{"formula": "Li2SrSiS4", "sg": "I-42m", "xc": "r²SCAN", "calculated smallest valence-to-conduction band gap at the same k-point [eV]": 3.189, "measured": "band gap 3.94 eV (powder, 295 K, diffuse reflectance)"}